Simulation summary

Formula; Symmetry; System; Theory; Remark; Result; observed
rhombohedral bismuth ferrite; R3c; under 15 GPa; PBE; -; V/N 11.4 Å3/atom; BiFeO3 (R3c) at ambient pressure: volume = 12.46 Å³/atom (298 K, diffraction)
InAl2As2Sb; Imm2; -; PBE+D3(BJ); -; lowest zone-centre optic mode frequency (negative when imaginary) 48.13 1/cm; -
SnCdTe2; R-3m; under 3 GPa; PBEsol; -; V/N 27.5 Å3/atom; -
Co4NiSn10; I4/mmm; -; SevenNet-l3i5 (machine-learned potential); -; "isotropic shear modulus μ (Hill approximation) 24.12 GPa; VRH Young's modulus 65.52 GPa; elastic constant C11 107.9 GPa; elastic constant C12 71.13 GPa; elastic constant C13 52.12 GPa; elastic constant C33 125.9 GPa"; -
Ba2RuNbO6; P4/mmm; -; PBEsol; -; V/N 13.1 Å3/atom; -
cubic perovskite strontium zirconate; -; -; HSE06; -; calculated bandgap energy 4.88 eV; -
ordered CdS0.25Se0.5Te0.25; P3m1; biaxially strained by -1% in the (0001) plane; Stillinger-Weber (force field); -; "strain energy per atom 1.781 meV per atom; average of the two in-plane principal stresses (tension taken as positive) -1.034 GPa"; -
Fe2PdZn; P4/mmm; -; WC; not the ground state; magnetization M 0.00 Bohr magnetons per atom; -
ordered WS0.25Se1.75; P3m1; +2% (0001) biaxial strain, out-of-plane dimension fixed; HSE06@PBE; -; calculated bandgap energy 1.08 eV; -
half-Heusler lithium zinc phosphide; -; -; LDA; -; calculated bandgap energy 1.17 eV; band gap = 2.12 eV (95 K)
Y2GeSiO7; Cm; biaxially strained by +1% in the (010) plane; SevenNet-l3i5 (machine-learned potential); -; V/N 14.1 Å3/atom; -
Pb3ZnS4; R-3m; under 6 GPa; r2SCAN; -; V/N 21.9 Å3/atom; -
ordered Sn0.5Si0.5O2; Pmma; under 3 GPa; PET-MAD-S 1.6 (machine-learned potential); -; V/N 21.5 Å3/atom; -
MnCoNi6; P4/mmm; biaxially strained by +1.6% in the (001) plane; SevenNet-0 (machine-learned potential); -; "strain energy per atom 3.092 meV per atom; average of the two in-plane principal stresses (tension taken as positive) 2.700 GPa"; -
sodium lanthanum titanate; Amm2; -; HSE06; -; calculated minimum direct energy gap 3.971 eV; -
lithium fluoride; -; -; PBEsol; -; V/N 8.0 Å3/atom; volume = 8.17 Å³/atom (diffraction)
tungsten trisulfide; P4/ncc; -; PET-OMat-S (machine-learned potential); doubtful: it relaxed to a cell whose proportions differ from the given one's by over 8%; structural energy difference relative to the P6/mmm form -204.5 meV per atom; -
PdNi7Ge7Si; Pm; biaxially strained by -1.6% in the (001) plane; PBE; -; "cell length a 5.297 Å; cell parameter along the b axis 3.452 Å; lattice parameter c 12.01 Å; theoretical density 7.968 g/cm3; average distance from each atom to its closest neighbor 2.355 Å; shortest Ni nearest-neighbour distance 2.280 Å"; -
Na3AlCSe; Ima2; biaxially strained by -1% in the (001) plane; HSE06@PBE; -; calculated minimum direct energy gap 1.713 eV; -
cubic calcium fluoride; -; biaxially strained by +1% in the (001) plane; PBEsol; without LO-TO splitting; top zone-centre optical mode 322 1/cm; unstrained CaF2 (fluorite, Fm-3m): highest zone-centre phonon = 320 cm⁻¹ (Raman spectroscopy)
RuFeTe4; P2/m; +2% strain along [010], no Poisson relaxation; MACE-MPA-0 (machine-learned potential); without LO-TO splitting; top zone-centre optical mode 231 1/cm; -
ordered CuIn0.5Ga0.5O2; P-3m1; biaxially strained by +0.8% in the (10-10) plane; PBE; -; V/N 12.9 Å3/atom; -
MgZnAsF; P-6m2; -; PET-MAD-S 1.6+D3(BJ) (machine-learned potential); without LO-TO splitting; top zone-centre optical mode 355 1/cm; -
NaKNiF4; I4mm; +1.2% biaxial strain in the (001) plane; MACE-MPA-0 (machine-learned potential); -; "strain energy per atom 1.107 meV per atom; average of the two in-plane principal stresses (tension taken as positive) 0.974 GPa"; -
YLuTaNbO8; P2; -; MACE-MPA-0 (machine-learned potential); without LO-TO splitting; top zone-centre optical mode 773 1/cm; -
PbS2O5; P21/c; biaxially strained by +1% in the (001) plane; PBE; -; directional harmonic mean hole mass ⟨1/m_h*⟩⁻¹ 1.582 m_e; -
Au5CoSn6; P-3m1; -; PBE; -; density of states within about 0.4 eV of the Fermi energy 0.471 states/eV per atom; -
ordered Al0.75Ga0.25P; I422; under 3 GPa; PBEsol; -; V/N 15.2 Å3/atom; -
ScBi2AlO6; P-6m2; -; r2SCAN; -; V/N 13.7 Å3/atom; -
ordered Hg0.5Zn0.5S; P63mc; -; PBEsol; without LO-TO splitting; top zone-centre optical mode 329 1/cm; -
Ta2O5; Pmmn; on the lattice of V2O5; vdW-DF-cx; -; calculated bandgap energy 2.49 eV; unstrained Ta2O5 (phase not stated): band gap = 4.2 eV (300 K)
MnPtCo2; Cmm2; constrained to the MnFeCo2 lattice; PBE; -; magnetization M 1.40 Bohr magnetons per atom; -